crystal  space group  case  theory  remark  result  experiment
MoP  P-6m2  -  LDA  -  volume 14.0 Å³ per atom  volume 14.35 Å³/atom (diffraction)
LaPdFeGe$_{2}$  F222, orthorhombic  -2.4% biaxial strain in the (001) plane, other dimensions held  r²SCAN  -  density of states within about 0.4 eV of the Fermi level 0.558 states/eV per atom; largest spin moment on one atom 2.717 μB  -
TaMoS$_{2}$Se$_{2}$  P3m1, trigonal  -4.5% biaxial strain in the (0001) plane  PBE+D3(BJ)  -  density of states within about 0.2 eV of the Fermi level 0.501 states/eV per atom; energy relative to the unstrained cell 64.84 meV/atom; mean in-plane stress, positive in tension -12.60 GPa  -
NbWZrS$_{6}$  -  2D form, on the lattice of NbWReS6  PBE  -  work function 5.85 eV  -
CaF2-type CoSi$_{2}$  -  +2% biaxial strain in the (001) plane, other dimensions held  PBEsol  -  calculated band gap 0.00 eV  -
Ag$_{2}$NiSn  F$\bar{4}$3m, cubic  -  PBEsol  -  density of states within about 0.2 eV of the Fermi level 0.417 states/eV per atom; mean Fermi velocity 8.015 10⁵ m/s  -
Cd$_{4}$SeTe$_{3}$  Pmm2, orthorhombic  -  r²SCAN  -  mean electron mass 0.09 electron masses  -
Zr$_{3}$Mo$_{3}$GaSn  R3, rhombohedral  +1.5% uniaxial strain along [1-100]  LDA  -  volume 17.6 Å³ per atom  -
CuAu-I-type Ga$_{2}$SbAs  -  +2.25% biaxial strain in the (100) plane  PW91  -  lowest optical phonon at the zone centre (negative if imaginary) 61.74 cm⁻¹  -
Pd2AgCu  Fm-3m  -  PET-OMat-S (machine-learned potential)  -  energy of formation -0.03 eV per atom  -
SnPdSe$_{4}$  P2/m, monoclinic  -  rev-vdW-DF2  -  volume 22.5 Å³ per atom  -
W$_{2}$MoSi$_{6}$  C222, orthorhombic  +1.5% biaxial strain in the (100) plane, other dimensions held  PET-OMAD-S (machine-learned potential)  without LO-TO splitting  top optical phonon 389 cm⁻¹  -